Calculated properties

1. monoclinic Pd2TeSeO6 (Cm, no. 8), -1% uniaxial deformation along [010]: HSE calculated band gap E_g 2.5 eV
2. rhombohedral TiSnPb2O6 (R3m, no. 160): SevenNet-l3i5 (machine-learned potential) energy relative to the Fm-3m phase -5.43 meV/atom
3. C4H5N3O2 (P1), at 8 GPa: BLYP+D3 (remark: doubtful) m_e* 2.15 mₑ
4. rock-salt KBr (Fm-3m, no. 225), +1.5% uniaxial deformation along [111]: GGA-PBEsol (remark: without LO-TO splitting) highest Γ-point phonon frequency 112 cm⁻¹; vs experiment: KBr (Fm-3m): highest zone-centre phonon 115 cm⁻¹ (film, far-infrared transmission)
5. monoclinic Hg2Cs2S3 (C2/m, no. 12): B1WC calculated minimum direct band gap 1.518 eV
6. orthorhombic NbTaAs2 (Imm2, no. 44): LDA formation energy from the elements -0.7 eV/atom
7. hexagonal Sn3GeN2 (P6_3/mmc, no. 194): GGA-PBEsol DOS within ~0.4 eV of E_F 0.352 states/eV per atom
8. rutile VO2 (P42/mnm): r²SCAN bulk modulus B 246 GPa; vs experiment: VO2 (monoclinic M1, P21/c): bulk modulus 213 GPa (300 K, high-pressure powder XRD)